Computed values

Task: estimate the SevenNet-0 (machine-learned potential) result for monoclinic Ta3VO10 [Pm] (biaxial ε∥ = -1%, (001) plane).
Answer: volume per atom 13.6 Å3/atom

Q: What does GGA-PBE give for LiBiI4 [Imma] (-0.5% biaxial strain in the (001) plane)?
A: The volume per atom is 40.6 Å3/atom.

Q: What does LDA give for LaYAl4 [F-43m]?
A: The volume per atom is 20.4 Å3/atom.

Task: estimate the GGA-PBEsol result for orthorhombic TaWMo4P6 [Pmm2] (biaxial ε∥ = +1.6%, (010) plane).
Answer: volume per atom 14.7 Å3/atom

Q: What does GGA-PBE give for ZrCoH3 [Cmcm]?
A: The volume per atom is 7.9 Å3/atom.

When CrCl3 (P3212) is measured, the volume is 22.60 Å³/atom (diffraction).
Q: What does r2SCAN+rVV10 give for trigonal chromium trichloride [P3_212] (remark: doubtful: the cell's symmetry or starting geometry may have kept it from a lower structure)?
A: The volume per atom is 24.0 Å3/atom.

Task: estimate the r²SCAN result for Ti2MoAlC2 [P63mc] (-3% biaxial strain in the (11-20) plane).
Answer: volume per atom 11.9 Å3/atom

Q: What does GGA-PBE give for HfZrN [Cmmm] (-0.8% biaxial strain in the (100) plane)?
A: The volume per atom is 15.8 Å3/atom.

Task: estimate the r²SCAN result for orthorhombic BaPbZr2O6 [Pmm2].
Answer: volume per atom 14.8 Å3/atom

Task: estimate the GFN1-xTB (tight binding) result for zinc-blende SiGe.
Answer: volume per atom 23.1 Å3/atom

Task: estimate the MACE-MPA-0 (machine-learned potential) result for GeSi4C [P3m1] (+1% biaxial strain in the (0001) plane).
Answer: volume per atom 17.7 Å3/atom

Q: What does GGA-PBE give for tetragonal La2ScAlO6 [I4/m]?
A: The volume per atom is 12.3 Å3/atom.